CsGaHP3O10 in C2
functional: DFT-r2SCAN
calculated bandgap: 5.7 eV

cubic CsCdCl3 in Pm-3m
functional: r²SCAN+rVV10
calculated bandgap: 2.5 eV
observed: CsCdCl3 (P63/mmc): optical gap 4.75 eV (optical absorption)

Ca3WN4 in Pnma
functional: DFT-r2SCAN
calculated bandgap: 2.8 eV

CuSiAsS in R3m
functional: DFT-r2SCAN
calculated bandgap: 0.4 eV

monoclinic Fe3Se4 in C2/m
functional: r²SCAN+rVV10
calculated bandgap: 0.0 eV
observed: band gap 0 eV (metallic, no gap)

LaCuZnP2 in P3m1
functional: DFT-r2SCAN
calculated bandgap: 0.3 eV

AgBi3O2(PO4)2 in P1
functional: DFT-r2SCAN
calculated bandgap: 2.6 eV

RbLaW2O8 in C2/m
functional: DFT-r2SCAN
calculated bandgap: 4.1 eV

CuCd2InS4 in I-42m
functional: DFT-r2SCAN
calculated bandgap: 0.6 eV

Ge3Se2S in C2/m
functional: DFT-r2SCAN
calculated bandgap: 0.0 eV

ThOSe in P4/nmm
functional: DFT-r2SCAN
calculated bandgap: 1.2 eV
observed: band gap 1.65 eV (single crystal, single-crystal optical absorption)

calcium gallium tantalum oxide (CaGaTaO5) in C2/c
functional: DFT-r2SCAN
calculated bandgap: 4.2 eV